compound, space group, theory, result, lab value
Mg5In2Sn, "Immm, #71", DFT-r2SCAN, interband part of Im ε(ω) at a photon energy of 3 eV 9.0; interband part of Im ε(ω) at a photon energy of 5 eV 1.4, -
Cu2NiCr3Se8, R-3m, DFT-r2SCAN, copper 3d density of states at the Fermi energy per eV per copper atom 0.26; nickel 3d density of states at the Fermi energy per eV per nickel atom 0.35; chromium 3d density of states at the Fermi energy per eV per chromium atom 0.16; selenium 4p density of states at the Fermi energy per eV per selenium atom 0.34, -
InTe, "C2/m, #12", DFT-HSE06, theoretical bandgap energy 0.65 eV, "InTe (tetragonal TlSe-type, I4/mcm): band gap = 0.4 eV (77 K, scanning tunnelling spectroscopy)"
GaSnSe, "R-3m, #166", r2SCAN+rVV10, bulk modulus B 28 GPa, -
BiCdSe2Br, "C2/m, #12", r2SCAN+rVV10, conduction-band density-of-states effective mass 0.47 m_0; 300 K effective density of conduction-band states NC 8e+18 cm^-3; splitting between the lowest and second-lowest conduction bands 0.58 eV; effective mass of holes 0.79 m_0; valence-band density-of-states effective mass 1.4 m_0; effective density of states at the valence band edge at room temperature 4.3e+19 cm^-3, -
Ca2Zn3In, Fmmm, DFT-r2SCAN, avg. Bader charge (Ca) 1.36 e; avg. Bader charge (Zn) -0.62 e; avg. Bader charge (In) -0.87 e, -
ScMgZn6, "Amm2, #38", DFT-r2SCAN, avg. Bader charge (Sc) 1.45 e; avg. Bader charge (Mg) 1.56 e; avg. Bader charge (Zn) -0.50 e, -
RbBi2Cl7, Cmmm, r2SCAN+rVV10, electron effective mass m* 0.27 m_0, -